compound, space group, system, functional, remark, result, lab value
Ti2SiC, P4/mmm, -, GGA-PBEsol, without LO-TO splitting, ω_max(Γ) 548 cm^-1, -
Al3 As2 Sb1, P31m, -, GGA-PBEsol, doubtful, ε_s 12.4, -
orthorhombic CuGeO3, Pmma, -1% biaxial strain in the (001) plane, HSE06+D3(BJ), not the ground state, volume 11.6 Å³ per atom, unstrained CuGeO3 (Pmma): volume = 11.98 Å³/atom (diffraction)
ordered Mg0.5Zn0.5C2N2S2, I-4, -, DFT-LDA, doubtful: it relaxed to a cell whose proportions differ from the given one's by over 8%, heat of formation -0.16 eV per atom, -
Ag2B, Pnnm, -, GGA-PBEsol, -, heat of formation 0.76 eV per atom, -
AuIn4AlSe8, P-42m, -, DD-r2SCANH, -, calculated E_g^dir 1.419 eV, -
intermetallic IrAl2, Immm, -, GGA-PBEsol, -, volume 14.0 Å³ per atom, -
YPt3P (yttrium platinum phosphide), P4mm, "-3% equibiaxial strain in (001), other strain components zero", r²SCAN, without LO-TO splitting, ω_max(Γ) 484 cm^-1, -
Mo1 Se3 Te1 Zr1, P3m1, +0.5% (0001) biaxial strain, r2SCAN+rVV10, -, (0001) out-of-plane strain -0.279 %, -
AgBrCl, P21/m, "+2% uniaxial strain along [010], other dimensions held", HSE06+D3(BJ), -, calculated band-gap energy 0.00 eV, -
CdZnSnSe4 (cadmium zinc tin selenide), I-4, "+2% equibiaxial strain in (001), other strain components zero", PBEsol+D3(BJ), -, strain energy 5.080 meV per atom; half-trace of the in-plane stress tensor (compression negative) 1.563 GPa, -
CsK3Au2Bi2, Pm, -, r²SCAN, -, CBM effective mass 0.29 m_e, -